r²SCAN predicts that SnGeSeTe in P4mm has an orientationally averaged effective hole mass (harmonic average) of 0.106 m0.
PBEsol+SOC gives tetragonal ScTiS in P4/nmm, #129 a near-Fermi-level density of states (DOS, window half-width ≈ 0.2 eV) of 0.877 states/eV per atom, a max. atomic spin moment m_s of 0.367 μB and a largest orbital moment magnitude on any atom of 0.007 μB.
GGA-PBEsol predicts that FeMnNi in I4mm (on the lattice of FePdNi) has an average nearest-neighbor distance of 2.520 angstrom and an avg. NN distance at the Mn site (12 neighbors) of 2.609 angstrom.
HSE gives orthorhombic Pb2Nb2O7 in Cmc21, #36 a calculated lowest direct bandgap of 4.069 eV.
r²SCAN gives BaAu2O4 in I41/a (remark: without LO-TO splitting) a highest-frequency Γ mode without LO–TO splitting of 625 1/cm.
MS-B86bl predicts that orthorhombic IrGa in Pnma, #62 has a calculated energy band gap of 0.0 eV.
SevenNet-0 (machine-learned potential) gives orthorhombic AlCu in Cmmm, #65 a V/N of 15 Å3/atom. As measured, AlCu (C2/m) has a volume of 14.03 Å³/atom (diffraction).
r²SCAN gives BGe2P in I-42d a V/N of 17 Å3/atom.
PET-OMAD-S (machine-learned potential) gives cubic AlB3N4 in P-43m, #215 (-3% [111] uniaxial strain) an energy relative to the unstrained structure of 13.47 meV/atom and a uniaxial stress (tension positive) of -20.54 GPa.
LDA gives tetragonal HfRh2Cu in P4/mmm, #123 a formation energy per atom of -0.7 eV/atom.
HSE12s gives wurtzite InN in P63mc a calculated lowest direct bandgap of 0.820 eV. In experiments on it, the band gap is 0.7 eV (300 K, direct).
GGA-PBEsol predicts that LaGe2TaO8 in I-4m2 has a formation energy per atom of -2.3 eV/atom.
r²SCAN gives orthorhombic Ba2WO5 in Pnma, #62 (+1% [001] uniaxial strain) a lattice parameter a of 7.397 angstrom, a cell length b of 5.721 angstrom, a lattice parameter c of 11.65 angstrom, a theoretical density of 7.255 g/cc, an average nearest-neighbor distance of 2.097 angstrom and a minimum first-shell coordination distance d_min of O of 1.835 angstrom. In experiments on Ba2WO5 (Pnma), a = 7.383, b = 5.714, c = 11.47 Å (single crystal, single-crystal X-ray diffraction, on the paper's own axes).
r2SCAN+rVV10 predicts that rhombohedral Sn2Zn3SeTe4 in R-3m, #166 (remark: without LO-TO splitting) has a highest-frequency Γ mode without LO–TO splitting of 154 1/cm.
GGA-PBEsol predicts that orthorhombic InAuSb2 in Cmmm, #65 (remark: doubtful) has a ⟨v_F⟩ of 7.137 10⁵ m/s.
GGA-PBEsol gives 9R-barium metasilicate ((11-20)-plane biaxial strain: +2.4%) a lowest ω_opt(Γ) (< 0 if imaginary) of -111.9 1/cm, an average high-frequency dielectric constant of 3.977 and a direction-averaged n(0) of 1.994. When unstrained BaSiO3 (P212121) is measured, the refractive index is 1.67.
r²SCAN predicts that monoclinic ordered CdGeAs0.5PSb0.5 in C2, #5 has an avg. NN distance at the Ge site (4 neighbors) of 2.447 angstrom.
MS2 gives triclinic GaAlSTeSe in P1, #1 (remark: doubtful: it includes the strain energy of another functional's geometry) a formation energy per atom of -0.7 eV/atom.
GGA-PBEsol gives tetragonal NbAuAl2 in P4/mmm, #123 ((100)-plane biaxial strain: -1%) a lowest ω_opt(Γ) (< 0 if imaginary) of 91.45 1/cm.
HSE06+D3(BJ) gives AsS2 in C2/m (remark: without LO-TO splitting) a highest-frequency Γ mode without LO–TO splitting of 517 1/cm.
rVV10 gives trigonal VPtS2Se2 in P3m1, #156 a V/N of 20 Å3/atom.
GGA-PBEsol predicts that orthorhombic Mo2Ru2CoIrSi6 in Fmm2, #42 has a formation energy per atom of -0.4 eV/atom.
PET-OMat-S (machine-learned potential) gives monoclinic gadolinium(III) oxide in C2/m, #12 a V/N of 15 Å3/atom. In experiments on Gd2O3 (Ia-3), the volume is 15.80 Å³/atom (293 K, diffraction).
SevenNet-l3i5 (machine-learned potential) gives hexagonal Zr6PtBiSb in P-6, #174 a G_VRH of 27.32 GPa, a Young's modulus E in the Hill approximation of 75.66 GPa, a largest normal-mode wavenumber at the simulation cell's Brillouin-zone center of 205.1 1/cm, a mixing enthalpy with respect to P-62m Zr6PtSb2 and P-62m Zr6PtBi2 of -5.221 meV/atom, a Poisson's ratio (Voigt–Reuss–Hill average) of 0.385 and a longitudinal sound velocity v_l (polycrystalline) of 4.083 km s⁻¹.